With HSE06, we obtain for RuIrNi2Al4 (space group R-3m, no. 166) a calculated bandgap of 0.0 eV.
With HISS, we obtain for Br substituting for S (site 2 of 2) in Y6As2PS3 (space group P-1, no. 2) (1 out of 9) a mean density of states in a window of roughly ±0.4 eV centred on EF of 0.278 states/eV per atom.
Calculations on a neutral W vacancy defect (site 4 of 4) in ordered W0.8Mo0.2S2 (space group R3m, no. 160) (45-site supercell) with r²SCAN+D3(BJ) yield an average outward displacement of the defect's nearest neighbors of 0.007 Å and a displacement d_max of the most displaced host atom of 0.348 Å.
Calculations on WRu4Al3 (100) (space group I4/mmm, no. 139) (film 4.2 angstroms in thickness) with r2SCAN yield a mean nearest-neighbor separation of 2.513 Å, a film thickness measured between the outermost atomic centers of 2.553 Å and a shortest interatomic distance d_min of 2.437 Å.
Calculations on Ag substituting for Zn in kesterite copper zinc tin sulphide (1 out of 4) with r2SCAN yield an a-axis length of 5.414 Å, a cell parameter along the c axis of 10.94 Å, an avg. dopant–NN distance (4 neighbors) of 2.487 Å and a ΔV_atom/V_atom of 1.040 %.
Calculations on a neutral B interstitial in La8SnSb3Te4 (space group R-3m) (32-atom cell) with r²SCAN+SOC yield a mean density of states in a window of roughly ±0.4 eV centred on EF of 0.389 states/eV per atom.
With HSE06+D3, we obtain for a 2D sheet of ordered In0.5Ga0.5S (space group Cm, no. 8) (thickness of 2 layers) (remark: doubtful) a conduction band minimum below the vacuum level of 3.2 eV.
With PBEsol, we obtain for the (110) surface of BaSr2Zn (space group P4mm) (8.5 Å film) a WF of 2.6 eV.
With r2SCAN, we obtain for ZrTaC (110) (space group C2/m, no. 12) (film 12.1 angstroms in thickness) a surface energy σ of 2.8 J/m^2.
With MGGAC, we obtain for BaMg4Ge2Si (space group P4/mmm, no. 123) a mean density of states in a window of roughly ±0.4 eV centred on EF of 0.112 states/eV per atom.
Calculations on AgCl (space group R3m) with r2SCAN yield an a-axis length of 4.312 Å, a cell parameter along the c axis of 29.86 Å, a D_calc of 4.454 g cm⁻³, a mean nearest-neighbor separation of 2.581 Å and a shortest interatomic distance d_min of 2.579 Å. Experimentally, AgCl (phase not stated) has a density of 5.652 g/cm³ (single crystal, 160 K).
With SCAN, we obtain for the (001) surface of NaReO4 (space group I41/a) (8.7 Å film) (remark: doubtful: it includes the strain energy of another functional's geometry) a surface energy σ of 0.3 J/m^2.
With optPBE-vdW, we obtain for ScRuNiSi2 (100) (space group I-4m2, no. 119) (film 5.8 angstroms in thickness) a mean density of states in a window of roughly ±0.2 eV centred on EF of 0.611 states/eV per atom.
With rVV10, we obtain for a 2D sheet of TlHCl2 (space group P21/m, no. 11) (thickness of 3 layers) an E_vac − E_VBM of 6.9 eV.
Calculations on Na substituting for Rb in RbEuAsS3 (space group P21/c, no. 14) (1 out of 4) with HISS yield a calculated max. energy gap near EF of 3.010 eV, a calculated electronic gap between occupied and empty levels of 3.010 eV, a net spin magnetisation per cell of 28 Bohr magnetons and a highest spin moment of any atom of 6.946 Bohr magnetons. In the lab, undoped RbEuAsS3 (P21/c) shows a band gap of 2.0 eV.
With PBEsol, we obtain for the neutral H interstitial in Mg14ZnGa (space group P-6m2, no. 187) (48-site supercell) a mean density of states in a window of roughly ±0.4 eV centred on EF of 0.371 states/eV per atom.